First-principles data

MoO<sub>9</sub>TeW (P3m1), +1.5% shear strain between [0001] and [1-100] / DFT-PBEsol / total energy per atom referenced to zero strain 1.419 meV/atom / σ<sub>shear</sub> 3.018 GPa
palladium disulfide (PdS<sub>2</sub>) (Pbca), +1.6% biaxial strain in the (010) plane, other dimensions held / optB88-vdW / electronic density of states near the Fermi level (within about 0.4 eV) 0.193 states/eV per atom
Mn6SnGeC2 (P4/mmm) / SevenNet-0 (machine-learned potential) / VRH shear modulus G 41.93 GPa / Young's modulus (Voigt–Reuss–Hill average) 117.8 GPa / elastic stiffness constant C<sub>11</sub> 309.5 GPa / elastic stiffness constant C<sub>12</sub> 172.2 GPa / elastic stiffness constant C<sub>13</sub> 148.6 GPa / elastic stiffness constant C<sub>33</sub> 310.6 GPa
cadmium fluoride (CdF<sub>2</sub>), 2D form, +2% biaxial strain in its plane / DFT-PBE / computed smallest direct gap 3.846 eV
C<sub>3</sub>CrMoTa (P3m1) / PW91 / total magnetic moment per atom 0.29 μB per atom
titanium dioxide (TiO<sub>2</sub>) (Fd-3m), at 3 GPa / MS2 (remark: doubtful) / hole effective mass m<sub>h</sub>* harmonically averaged over directions 1.366 m0 [lab value: TiO2 (anatase, I41/amd) at ambient pressure: hole mass 0.8 m_e (298 K)]
Ag3AsS3 (C2/c), -2% uniaxial strain along [001] / DFT (LDA) / volume per atom 19.6 Å3/atom [lab value: unstrained Ag3AsS3 (C2/c): volume 21.45 Å³/atom (diffraction)]
ordered Sn<sub>0.25</sub>Ge<sub>0.75</sub>S<sub>0.5</sub>Se<sub>0.5</sub> (Pm), +2.4% uniaxial strain along [010] / DFT-PBEsol / hole effective mass m<sub>h</sub>* harmonically averaged over directions 0.519 m0
Al<sub>2</sub>AsGaP<sub>2</sub> (Cm), +2% biaxial strain in the (001) plane / HSE06@PBE / computed E<sub>gap</sub> 2.03 eV
ordered Al<sub>0.5</sub>Ga<sub>1.5</sub>O<sub>3</sub> (R3), +1% biaxial strain in the (0001) plane / DFT-PBE / volume per atom 9.9 Å3/atom
O<sub>6</sub>SnSr<sub>2</sub>Zr (Amm2) / DFT-PBEsol / a-axis lattice constant 8.150 Å / cell parameter along the b axis 5.806 Å / c lattice constant 5.815 Å / crystal density 5.808 g/cc / ⟨d<sub>NN</sub>⟩ 2.178 Å / shortest interatomic distance involving Sn 2.017 Å
Fe7Rh4Ni3 (Pm) / RPBE / total magnetic moment per atom 1.51 μB per atom
Hf4CN3 (Cmmm), -3% uniaxial strain along [100] / PET-MAD-S 1.6 (machine-learned potential) / volume per atom 11.7 Å3/atom
ordered Mg<sub>0.25</sub>Zn<sub>0.75</sub>Te (P3m1) / DFT-PBE / hole effective mass m<sub>h</sub>* harmonically averaged over directions 0.246 m0
O<sub>10</sub>P<sub>4</sub>SbTa (Pc) / HSE06@PBE / computed E<sub>gap</sub> 2.86 eV
ordered MgGe<sub>0.5</sub>Si<sub>0.5</sub>O<sub>3</sub> (R3) / MACE-MPA-0 (machine-learned potential) / volume per atom 9.6 Å3/atom
KLaRu2O6 (P4/mmm), +1.2% shear strain between [110] and [001] / DFT-PBEsol (remark: doubtful) / total magnetic moment per atom 0.06 μB per atom
Li<sub>4</sub>NaS<sub>4</sub>Tl<sub>3</sub> (P-43m) / PET-OMAD-S+D3(BJ) (machine-learned potential) / formation enthalpy -0.71 eV atom⁻¹
ordered MgS<sub>0.5</sub>Te<sub>0.5</sub> (P3m1), -2% biaxial strain in the (0001) plane / HSEsol / computed smallest direct gap 2.180 eV
InGaSe2 (P-6m2) / GLLB-SC / electron effective mass m* 0.13 m0
MnCoPtPd (Pmm2) / DFT-PBEsol / total magnetic moment per atom 0.00 μB per atom
Ge2SiN4 (Imma), +3.6% shear strain between [001] and [100] / DFT-PBEsol / total energy per atom referenced to zero strain 9.769 meV/atom / σ<sub>shear</sub> 9.187 GPa
AgNbSi<sub>2</sub> (P4/nmm) / PET-OMAD-S (machine-learned potential) / volume per atom 15.3 Å3/atom
BN<sub>4</sub>Sc<sub>3</sub> (Pm) / PET-MAD-S 1.6 (machine-learned potential) / formation enthalpy -1.50 eV atom⁻¹